Computed values

| crystal | symmetry | case | theory | remark | result | experimental value |
|---|---|---|---|---|---|---|
| ordered InTe0.5Se0.5 | No. 8 | - | HSE06+D3 | - | calculated smallest direct gap 1.629 eV | - |
| Ni2PdSc6Zn3 | No. 65 | - | HSE06 hybrid DFT | - | volume 18 Å³ per atom | - |
| MgScAuCu | F-43m | - | r2SCAN meta-GGA | - | phonon-limited resistivity at 300 K 15 μΩ cm | - |
| Ba2HfZrO6 | P4/mmm | -2.4% biaxial strain in the (001) plane | r2SCAN meta-GGA | - | energy relative to the unstrained cell 22.00 meV/atom; mean in-plane stress, positive in tension -10.35 GPa | - |
| Ge2In4STe | No. 82 | - | SOGGA | - | formation energy -0.1 eV per atom | - |
| Ga2In2S2SeTe | No. 8 | - | SevenNet-0+D3(BJ) (machine-learned potential) | - | volume 27 Å³ per atom | - |
| pilsenite (Bi4Te3) | No. 166 | - | PET-OMAD-S (machine-learned potential) | without LO-TO splitting | highest zone-center phonon 129 cm⁻¹ | Bi4Te3 (R-3m): highest zone-centre phonon 132.2 cm⁻¹ (film, 50 nm, Raman) |
| tungsten digermanide | No. 139 | - | HSE06 hybrid DFT | without LO-TO splitting | highest zone-center phonon 283 cm⁻¹ | - |
| AsO5Ta | No. 129 | under uniaxial strain of -2.4% in the [110] direction | DFT (PBEsol) | - | volume 13 Å³ per atom | - |
| InGa3P2Sb2 | Pm | -4.5% uniaxial strain along [100], other dimensions held | r2SCAN-L | - | density of states within about 0.2 eV of the Fermi level 0.038 states/eV per atom | - |
| zirconium diselenide | No. 12 | - | DFT (PBEsol) | - | elastic Debye temperature 261.4 K | - |
| ordered Ta0.6Nb0.4 | No. 139 | - | PBEsol+DMFT | - | largest lasting moment of a d shell in the paramagnet 0.148 μB; largest instantaneous moment of a d shell 1.737 μB; mass enhancement of the quasiparticles 1.051 | - |